DFT results

Task: estimate the r²SCAN result for the molybdenum technetium silicide MoTcSi [Pnma, no. 62].
Answer: cell volume per atom 14 Å^3/atom

Task: estimate the r²SCAN result for the Gd-Mn-Ni-Cu compound GdMnNi₃Cu [R3m, no. 160].
Answer: cell volume per atom 14 Å^3/atom

Q: What does r²SCAN+U+rVV10 give for KFeSiO₄ [Pna2₁, no. 33]?
A: The cell volume per atom is 15 Å^3/atom.

Q: What does r²SCAN+rVV10 give for InSI (indium thioiodide) [Pnma, no. 62]?
A: The cell volume per atom is 35 Å^3/atom.

Experimentally, NdBO3 (P-1) has a volume of 12.10 Å³/atom (293 K, diffraction).
Task: estimate the r²SCAN result for NdBO3 [R-3c].
Answer: cell volume per atom 13 Å^3/atom

Task: estimate the r²SCAN+rVV10 result for the lithium barium nitride LiBaN [P4₂/mmc, no. 131].
Answer: cell volume per atom 20 Å^3/atom

Task: estimate the r²SCAN+rVV10 result for HfTe4 [P4/mcc].
Answer: cell volume per atom 31 Å^3/atom

Task: estimate the r²SCAN result for Ge₃₁Si [P-4m2, no. 115].
Answer: cell volume per atom 23 Å^3/atom

Experimentally, ZnAs2 (P21/c) has a volume of 23.29 Å³/atom (diffraction).
Q: What does r²SCANh give for ZnAs2 [Pna21]?
A: The cell volume per atom is 23 Å^3/atom.

Q: What does r²SCAN give for CoIrSb6 [Pmmn]?
A: The cell volume per atom is 24 Å^3/atom.

Task: estimate the PBE0 result for BaLa2O4 [Pnma].
Answer: cell volume per atom 18 Å^3/atom

Q: What does r²SCAN give for InZr2TaO8 [P-1]?
A: The cell volume per atom is 11 Å^3/atom.